First-principles data

LDA predicts that a (010)-oriented surface of La2OS2 [Cmc21] (22.9 Å thick layer) has a valence band maximum below the vacuum level of 4.91 eV. GW (G0W0@r2SCAN) predicts that Y2TeSe2 [C2/m] has a computed band-gap energy of 1.79 eV. r2SCAN+SOC predicts that ZrS [P4/nmm] has a cell volume per atom of 18.0 Å³/atom. Experimentally, it has a volume of 19.88 Å³/atom (diffraction). r²SCAN predicts that Al3GaSb4 [P-43m] has a cell parameter a of 6.172 Å, a ρ of 4.503 g/cm³, a mean nearest-neighbour distance of 2.670 Å and an average distance from Sb to its 4 nearest neighbors of 2.673 Å. HSE03 predicts that a neutral Y self-interstitial (Y_i) in MgY3N [Pm-3m] (40-atom host supercell) has a DOS within ~0.4 eV of E_F of 0.600 states/eV per atom. HSE predicts that a neutral C vacancy (next to 3 Ta and 3 W) in Ta5W2VC8 [Cm] (48-atom cell, from the pure elements) (remark: doubtful: it includes the strain energy of another functional's geometry) has a defect formation enthalpy ΔH_f of -0.32 eV. GGA-PBEsol predicts that a (010)-oriented surface of Sc2NiAs [Amm2] (9.1 Å thick layer) has a surface energy per unit area of 1.76 J/m^2. DD-r2SCANH gives Ge substituting for Cu in CuSiO3 [Pmma] (1 in 6) (remark: not the ground state; doubtful) a computed maximum gap around the Fermi energy of 4.704 eV. Measurements on undoped CuSiO3 (dehydrated dioptase, R-3) find a band gap of 3.52 eV (powder, 300 K, UV-VIS reflectance). PET-MAD-S 1.6+D3(BJ) (machine-learned potential) predicts that Pb substituting for Sb (site 3 of 3) in Sb2Se [P-3m1] (1 in 24) has an energy of substitution of 0.23 eV. r2SCAN+rVV10 gives Si substituting for Sn (site 1 of 2) in SnS2 [R-3m] (1 in 12) a cell parameter a of 3.633 Å, a unit cell dimension c of 53.66 Å, an average of the 6 shortest interatomic distances from the doping site of 2.383 Å and a volume change per atom of -1.647 %. MS-PBEl gives a (100)-oriented surface of Cu3Sn [I4/mmm] (9.6 Å thick layer) a WF of 4.40 eV. GGA-PBEsol predicts that a (010)-oriented surface of FeCo5Al6 [Cmmm] (6.0 Å thick layer) has a WF of 4.89 eV. r²SCAN gives the (110) surface of RuIr8 [I4/mmm] (17.2 Å film) a WF of 5.58 eV. r²SCAN predicts that a neutral Ca vacancy defect (Vac_Ca) in SrCa2Au [P4/mmm] (32-atom host supercell) has an average outward displacement of the defect's nearest neighbors of 0.055 Å and a largest displacement magnitude among host-lattice atoms of 0.761 Å. r²SCAN predicts that a neutral O vacancy defect (Vac_O) (site 2 of 2) in BaBiO3 [R3] (30 atoms per supercell, pure elements as reference) (remark: doubtful: it includes the strain energy of another functional's geometry) has a defect formation enthalpy ΔH_f of 1.31 eV. HSE12s predicts that Sc2InS4 [I41/amd] has a DOS within ~0.4 eV of E_F of 0.290 states/eV per atom. HISS predicts that AgCu2BiSe4 [Fmm2] has a cell volume per atom of 24.9 Å³/atom. GGA-PBEsol gives RbNaZnS2 [C2/c] a cell volume per atom of 25.0 Å³/atom. HSE gives a (110)-oriented surface of RuPt3 [P4/mmm] (7.7 Å thick layer) a computed band-gap energy of 0.00 eV. r2SCAN+D3(BJ)-ATM predicts that a (100)-oriented surface of In5GaAs2Sb4 [C2] (13.4 Å thick layer) has an E_vac − E_CBM of 4.25 eV. GGA-PBEsol predicts that Sb replacing Mg (Sb_Mg) (next to 3 Se and 1 Te) in Mg2Cd4Se3Te3 [Cm] (site fraction 1/6) (remark: doubtful: the moment doesn't fit the electron count, so bands are partly filled on this k-mesh) has a computed maximum gap around the Fermi energy of 0.958 eV and a computed occupied-unoccupied gap of 0.000 eV. LDA predicts that B replacing C (B_C) in Ti3C2As [P63/mmc] (site fraction 1/16) has a DOS within ~0.4 eV of E_F of 0.438 states/eV per atom. r²SCAN gives ZrTi2Pd4Sb4 [I-42m] a cell volume per atom of 21.8 Å³/atom. PET-OMAD-S (machine-learned potential) gives a neutral C interstitial in LaZnSi [P63/mmc] (36-atom cell, from the pure elements) a defect formation enthalpy ΔH_f of 1.16 eV.